Calculated properties

SiS2 [P6_3mc] was studied in HSE06+D3, where its volume equals 17.2 Å³ per atom. Measurements on SiS2 (I-42d) find a volume of 21.34 Å³/atom (diffraction).

Within r2SCAN, at 300 K with vibrations, the tantalum molybdenum gallium carbide TaMo3Ga2C2 [P3m1] is found to have a volume at 300 K with vibrations by r2SCAN of 13.63 Å³ per atom.

Within r2SCAN meta-GGA, the (100) surface plane of strontium copper oxide SrCu2O2 [I4_1/amd] is found to have a surface energy of 0.74 J/m².

The (010) surface plane of thallium tin selenide TlSn2Se3 [Immm] was studied in r2SCAN+rVV10, where its work function equals 4.55 eV.

Within r2SCAN meta-GGA, Sc5Zn2Sb [I4/mcm] is found to have a bulk modulus of 76 GPa.

intermetallic V3Co [Pm-3n] was studied in r2SCAN meta-GGA, where its energy of formation equals -0.16 eV per atom.

inverse perovskite Sm3InN was studied in r2SCAN with the coupling to phonons, where its Sommerfeld coefficient γ in r2SCAN equals 5.27 mJ/(mol K²).

B1 BaO was studied in r2SCAN meta-GGA, where its energy of formation equals -2.76 eV per atom. In experiments on it, the formation enthalpy is -133.4 kcal/mol (heat of oxidation per mole of metal).

Within r2SCAN+rVV10, the lithium gallium sulfide LiGaS2 [Pna2_1] is found to have a lattice thermal conductivity along a at 300 K by the Boltzmann equation in r2SCAN of 11.39 W/(m K), a lattice thermal conductivity along b at 300 K by the Boltzmann equation in r2SCAN of 10.55 W/(m K), a lattice thermal conductivity along c at 300 K by the Boltzmann equation in r2SCAN of 13.11 W/(m K), a free path beyond which half of the heat is carried at 300 K by the Boltzmann equation in r2SCAN of 94.7 nm, a mean lattice thermal conductivity with one isotope of each element at 300 K by the Boltzmann equation in r2SCAN of 11.95 W/(m K) and a share of the heat-carrying phonons' scattering that is by four-phonon collisions at 300 K by the Boltzmann equation in r2SCAN of 11.1 %. When it is measured, the thermal conductivity is 8.44 W/(m K) (along a, 296.5 K, laser flash) and the thermal conductivity is 10.06 W/(m K) (along c, 296.6 K, laser flash).

Within r2SCAN+rVV10, ZrSe2 [P-3m1] is found to have a lattice thermal conductivity in its best direction at 300 K by the Boltzmann equation in r2SCAN of 10.99 W/(m K).

TeSeO4 [Ima2] was studied in HSE06 hybrid DFT, where its volume equals 16.2 Å³ per atom. As measured, TeSeO4 (P1) has a volume of 15.14 Å³/atom (diffraction).

double perovskite Ba2ZnUO6 was studied in r2SCAN+U, where its shear modulus equals 50 GPa and its Young's modulus equals 133 GPa.

Within r2SCAN+rVV10, Sb3AsS6 [Pmc2_1] is found to have a density of 4.38 g/cm³, an energy above competing phases of 20 meV/atom and a cohesive energy of 3.25 eV/atom.

Ga4Se3S2 [C2/m] was studied in isotropic Eliashberg theory in PBEsol, where its superconducting temperature by isotropic Eliashberg theory equals 1.0 K.

Within Boltzmann equation in r2SCAN+rVV10, with Mg's mass set to 112.4, MgSnP2 [I-42d] (temperature: 300, mass of: Mg, mass: 112.4) is found to have a mean lattice thermal conductivity at 300 K by the Boltzmann equation in r2SCAN, with one element's mass changed of 24.00 W/(m K), a lattice thermal conductivity in its best direction at 300 K by the Boltzmann equation in r2SCAN, with one element's mass changed of 25.54 W/(m K), a lattice thermal conductivity in its worst direction at 300 K by the Boltzmann equation in r2SCAN, with one element's mass changed of 23.23 W/(m K), a ratio of the best direction's lattice thermal conductivity to the worst's at 300 K by the Boltzmann equation in r2SCAN, with one element's mass changed of 1.10, a mean lattice thermal conductivity with one isotope of each element at 300 K by the Boltzmann equation in r2SCAN, with one element's mass changed of 26.64 W/(m K) and a mean width of the phonons, as a share of their frequency, at 300 K by the Boltzmann equation in r2SCAN, with one element's mass changed of 0.40 %.

intermetallic ScPdCu4 [F-43m] was studied in r2SCAN meta-GGA, where its London penetration depth without defects in r2SCAN, with any correction for spin-orbit coupling equals 47 nm, its coherence length without defects in r2SCAN, with any correction for spin-orbit coupling equals 2656 nm, its product of λ and the phonons' mean square energy equals 150.2 meV² and its logarithmic mean energy of the phonons that couple in r2SCAN, with any correction for spin-orbit coupling equals 17.3 meV.